Simulation summary

| compound | symmetry | case | method | volume [Å^3/atom] | experiment |
|---|---|---|---|---|---|
| α-quartz GeO2 | P3121 | +1.5% uniaxial strain along [1-100] | rigid-ion Morse (force field) | 17.0 | unstrained GeO2 (P3121): volume = 13.54 Å³/atom (298 K, diffraction) |
| rhombohedral AlGa2B2P5 | R3m | - | DFT (PBEsol) | 16.6 | - |